Computed values

1. Pt7IrSi8 [Pm]: DFT (PBE) lattice constant a 5.603 Å, lattice constant b 7.239 Å, lattice constant c 6.003 Å, density 12.16 g/cm³, mean distance to the nearest neighbour 2.431 Å, β of the conventional cell 90.22 °
2. Sn2MgO3 [P4/nmm]: rev-vdW-DF2 formation energy -1.79 eV/atom
3. WSSe, 2D sheet, biaxial in-plane strain ε = -2.4%: DFT (r2SCAN) (remark: without LO-TO splitting) highest zone-center phonon 429 cm-1
4. Ga7Sb4As3 [R3m]: DFT-LDA formation energy -0.18 eV/atom
5. tribarium tungstate (Ba3WO6) [R-3]: DFT (r2SCAN) (remark: doubtful) hole mass (harmonic mean over directions) 3.918 m_e
6. Y3InGa3AlN8 [Pm], +2% uniaxial strain along [001]: PET-OMAD-S+D3(BJ) (machine-learned potential) volume 13.8 Å³/atom
7. ordered In0.75Ga0.25P [P-43m], at the lattice parameters of In3GaAs4: r2SCAN+rVV10 computed band gap 0.61 eV [observed: In0.75Ga0.25P (P63mc): band gap = 1.6 eV (nanostructure, 10 K, photoluminescence assigned to band-to-band emission)]
8. GeSi2O6 [C2], -2.25% biaxial strain in the (100) plane: PET-OMat-S (machine-learned potential) energy relative to the unstrained cell 3.894 meV/atom, mean in-plane stress, positive in tension -2.030 GPa
9. VLiF3 [R-3], +1% biaxial (0001) strain at constant perpendicular cell length: DFT (PBEsol) mean distance to the nearest neighbour 1.942 Å, shortest distance from Li to its first shell of neighbours 1.913 Å, longest distance from Li to its first shell of neighbours 2.150 Å
10. NiCoIr2Si4 [Pm]: DFT (PBE) (remark: doubtful) density of states within about 0.2 eV of the Fermi level 0.251 states/eV per atom
11. SnZrS4 [P2/m], uniaxial [001] strain of +2%: PET-OMAD-S+D3(BJ) (machine-learned potential) volume 21.1 Å³/atom
12. B1 aluminium nitride: DFT (PBEsol) transverse speed of sound in a polycrystal 7.447 km/s, elastic Debye temperature 1206 K [observed: AlN (wurtzite, P63mc): transverse speed of sound = 6333 m/s, Debye temperature = 962 K (for T < 300 K)]
13. Ti2HfBa3O9 [Pmm2], uniaxial [010] strain of +1.6%, laterally clamped: DFT (PBE) energy relative to the unstrained cell 2.694 meV/atom, uniaxial stress, positive in tension 4.150 GPa
14. Co11Ru [Pmm2]: MACE-MPA-0 (machine-learned potential) formation energy 0.05 eV/atom
15. Al2AsSb [P-4m2], -3% uniaxial strain along [100], other dimensions held: DFT (r2SCAN) hole mass (harmonic mean over directions) 0.227 m_e, energy relative to the unstrained cell 9.221 meV/atom, uniaxial stress, positive in tension -3.874 GPa
16. In5P3As2 [R3m], +0.5% uniaxial strain along [0001]: SevenNet-0 (machine-learned potential) volume 27.7 Å³/atom